{"compound": "KNaNi2F6", "space_group": "Pmc21", "method": "r2SCAN meta-GGA", "V/N [Å³ per atom]": 12.2}
{"compound": "dilithium tungstate(IV)", "method": "r²SCAN+rVV10", "V/N [Å³ per atom]": 9.9, "experiment": "volume = 10.36 Å³/atom (diffraction)"}
{"compound": "BaLi4Te3", "space_group": "#63", "method": "r2SCAN meta-GGA", "V/N [Å³ per atom]": 27.5}
{"compound": "ZnGaSbTe", "space_group": "Pmn21", "method": "r²SCAN+rVV10", "V/N [Å³ per atom]": 28.3}
{"compound": "AlGaLu", "space_group": "#187", "method": "r2SCAN meta-GGA", "V/N [Å³ per atom]": 19.0}
{"compound": "FeCl2", "space_group": "R-3m", "method": "r²SCAN+rVV10", "V/N [Å³ per atom]": 21.1, "experiment": "volume = 21.91 Å³/atom (diffraction)"}
{"compound": "HfN5U4", "space_group": "#139", "method": "r2SCAN meta-GGA", "V/N [Å³ per atom]": 14.0}
{"compound": "Pb2PtI6", "space_group": "P21/c", "method": "r²SCAN+rVV10", "V/N [Å³ per atom]": 38.6}
{"compound": "IrSiZr", "space_group": "#62", "method": "DFT (PBE)", "V/N [Å³ per atom]": 16.2}
{"compound": "CrCuMnO4", "space_group": "#91", "method": "r²SCAN+U", "V/N [Å³ per atom]": 10.3}
{"compound": "FeHfO3", "space_group": "Cmcm", "method": "r2SCAN meta-GGA", "V/N [Å³ per atom]": 10.3}
{"compound": "Ba2ClCuO2", "space_group": "#160", "method": "r²SCAN+rVV10", "V/N [Å³ per atom]": 24.7, "experiment": "Ba2ClCuO2 (R-3m): volume = 24.99 Å³/atom (diffraction)"}
{"compound": "Li3YI6", "space_group": "R-3", "method": "r²SCAN+rVV10", "V/N [Å³ per atom]": 32.6}
{"compound": "F6K2MnV", "space_group": "#225", "method": "DFT (PBE)", "V/N [Å³ per atom]": 14.8}
{"compound": "CsCdP", "space_group": "P213", "method": "r²SCAN+rVV10", "V/N [Å³ per atom]": 30.8}
{"compound": "BeF5Li3", "space_group": "#4", "method": "r2SCAN meta-GGA", "V/N [Å³ per atom]": 10.3}
{"compound": "B2Ba2S6Sn", "space_group": "#147", "method": "r2SCAN meta-GGA", "V/N [Å³ per atom]": 25.3}
{"compound": "AlGeLiSe4", "space_group": "#82", "method": "r²SCAN+rVV10", "V/N [Å³ per atom]": 24.9}
{"compound": "BC", "space_group": "#12", "method": "HSE06 hybrid DFT", "V/N [Å³ per atom]": 7.7}
{"compound": "Rb2Be2O3", "space_group": "R-3c", "method": "r²SCAN+rVV10", "V/N [Å³ per atom]": 15.4}
{"compound": "FeO9Ru2Sr3", "space_group": "#123", "method": "r2SCAN meta-GGA", "V/N [Å³ per atom]": 12.1}
{"compound": "B8Y", "space_group": "#166", "method": "r2SCAN meta-GGA", "V/N [Å³ per atom]": 8.1}
{"compound": "Al2Pt3Sc3Si", "space_group": "#189", "method": "r2SCAN meta-GGA", "V/N [Å³ per atom]": 16.9}
{"compound": "I6TiZr2", "space_group": "#11", "method": "r²SCAN+rVV10", "V/N [Å³ per atom]": 32.5}
{"compound": "Br6Cs2NaV", "space_group": "#225", "method": "r²SCAN+rVV10", "V/N [Å³ per atom]": 31.6}
{"compound": "YMnFeO4", "space_group": "C2/m", "method": "r2SCAN meta-GGA", "V/N [Å³ per atom]": 12.6}
{"compound": "Li7SiZn", "space_group": "#156", "method": "DFT (PBE)", "V/N [Å³ per atom]": 15.7}
{"compound": "F7KMo2", "space_group": "#5", "method": "r2SCAN meta-GGA", "V/N [Å³ per atom]": 15.4}
{"compound": "P8S19", "space_group": "#146", "method": "r²SCAN+D4", "V/N [Å³ per atom]": 30.8}
{"compound": "PbPdF6", "space_group": "R-3", "method": "r²SCAN+rVV10", "V/N [Å³ per atom]": 14.7}
{"compound": "RbGdO2", "space_group": "R-3m", "method": "DFT (PBE)", "V/N [Å³ per atom]": 18.1, "experiment": "volume = 17.79 Å³/atom (diffraction)"}
{"compound": "calcium monouranate", "space_group": "#127", "system": "NSP calculation", "method": "r2SCAN meta-GGA", "V/N [Å³ per atom]": 12.9}